Calculated properties

formula	space group	system	measured	functional	remark	result
monoclinic Ta2PdSe6	No. 12	sheet, 1-layer	bulk Ta2PdSe6 (C2/m): band gap = 0 eV (a metal, no gap)	PBE+D3(BJ)	-	calculated bandgap energy 0.00 eV
corundum-type In2O3	R-3c	(10-11) surface, 9.2 Å film	-	SCAN	doubtful: it includes the strain energy of another functional's geometry	surface formation energy 1.70 J m⁻²
tetragonal Cd6SnSb	No. 123	-	-	rSCAN	-	ΔHf 0.11 eV atom⁻¹
trigonal NaCuCl2	No. 156	(11-20) surface plane, film thickness 8.1 Å	-	PBE+D2	doubtful: it includes the strain energy of another functional's geometry	surface formation energy 0.08 J m⁻²
Cd3SSeTe	Imm2	-	-	PBEsol	-	harmonic average of the effective mass of holes over crystal directions 0.118 m0
ZB GaAs	-	(110) surface plane, film thickness 4.0 Å	surface energy = 0.73 J/m² (single crystal, (110) face, indentation bend fracture)	SCAN	doubtful: it includes the strain energy of another functional's geometry	surface formation energy 0.57 J m⁻²
θ-TaN	-	neutral N vacancy, 36 atoms/cell	-	PBE	doubtful	average DOS within approximately ±0.4 eV of the Fermi level 0.168 states/eV per atom
TaNb3O8	Cmmm	-	-	LDA	-	average DOS within approximately ±0.4 eV of the Fermi level 0.485 states/eV per atom
orthorhombic SrZrTe6	No. 38	sheet, 1-layer	-	vdW-DF-C09	-	ΔHf -0.66 eV atom⁻¹
tetragonal HfSiO4	No. 119	(100) surface plane, film thickness 5.6 Å	-	HSE06@PBE	-	ionization potential 7.23 eV
rhombohedral CaCN2	No. 166	(11-20) surface plane, film thickness 3.7 Å	-	revPBE	-	electron affinity 1.59 eV
trigonal ordered CdCl1.5Br0.5	No. 156	S-for-Br substitution, 1 out of 4	-	r2SCAN+D3(BJ)	-	M_tot per cell 1 μB; highest spin moment of any atom 0.549 μB
tetragonal WSi2	No. 139	(001) surface plane, film thickness 15.7 Å	-	PW91	-	average DOS within approximately ±0.2 eV of the Fermi level 0.377 states/eV per atom
tetragonal SiS2	I-42d	(110) surface, 17.1 Å film	-	LDA	-	mean distance to the closest neighbouring atom 2.098 Å; height difference between the highest and lowest nuclei in the film 16.40 Å; minimum nearest-neighbour distance 1.940 Å
orthorhombic FeNiB2	No. 38	-	-	PBEsol	-	unit-cell parameter a 2.991 Å; length of lattice vector b 2.854 Å; length of lattice vector c 7.270 Å; theoretical density 7.284 g/cm^3; mean distance to the closest neighbouring atom 1.951 Å; minimum nearest-neighbour distance 1.824 Å
monoclinic BiSbTe3	No. 12	sheet, 2-layer stack	-	r2SCAN+rVV10	-	electron affinity 4.31 eV
In5GaSe3Te2S	-	sheet	-	WC	doubtful: it includes the strain energy of another functional's geometry	alloy formation energy referenced to the corresponding In6Se3Te2S and Ga6Se3Te2S sheets 1.313 meV atom⁻¹
L10 PdNi	P4/mmm	(110) surface, 5.6 Å film	-	r2SCAN+rVV10	-	magnetization M 0.64 μB per atom
hexagonal GaS	No. 186	sheet, 2-layer stack	GaS (P63/mmc): ionisation energy = 6.5 eV	LDA	-	ionization potential 5.91 eV
monoclinic ordered Mg0.5Zn0.5O	No. 8	(010) surface plane, film thickness 5.0 Å	-	MACE-MPA-0+D3(BJ) (machine-learned potential)	-	surface formation energy 1.50 J m⁻²
sphalerite-type CdTe	-	(110) surface plane, film thickness 7.0 Å	ionisation energy = 5.8 eV ((110) face)	HSE06@PBE	-	ionization potential 5.71 eV
GaTe	-	sheet	-	optB88-vdW	-	ionization potential 5.31 eV
In2NAs	Pmc21	-	-	RPBE	-	calculated bandgap energy 0.00 eV
θ-Al2O3	C2/m	(100) surface, 11.6 Å film	Al2O3 (phase not stated): mean surface energy = 0.905 J/m² (polycrystal)	r2SCAN	doubtful: it includes the strain energy of another functional's geometry	surface formation energy 0.86 J m⁻²
hexagonal LaPd2In	No. 194	Lu-for-La substitution, 1 out of 8	-	PET-OMat-S (machine-learned potential)	-	ΔE_sub 0.07 eV
orthorhombic ordered Cs0.5Rb0.5O	No. 44	(100) surface plane, film thickness 8.4 Å	-	PBEsol	-	mean distance to the closest neighbouring atom 2.121 Å; height difference between the highest and lowest nuclei in the film 6.558 Å; minimum nearest-neighbour distance 1.498 Å
SrF2	-	(111) film, roughly 10 angstroms thick	-	revPBE	-	calculated bandgap energy 6.51 eV
trigonal Hf2TiCN2	No. 164	-	-	PBEsol	-	average DOS within approximately ±0.4 eV of the Fermi level 0.324 states/eV per atom
orthorhombic TaWN2	No. 44	(100) surface plane, film thickness 4.4 Å	-	vdW-DF	-	calculated bandgap energy 0.00 eV
palladosilicide (Pd2Si)	-	(10-10) surface plane, film thickness 16.8 Å	Pd2Si (P-62m): work function = 5.1 eV (approximate mid-value of reported values)	PBE	-	WF 4.57 eV
B20 CoGe	P213	(001) surface, 7.0 Å film	-	PBE	-	mean distance to the closest neighbouring atom 2.360 Å; height difference between the highest and lowest nuclei in the film 5.526 Å; minimum nearest-neighbour distance 2.327 Å
monoclinic Ti2Si2N4SO	No. 8	-	-	PBE	-	relative permittivity εr (electronic contribution, averaged over directions) 6.593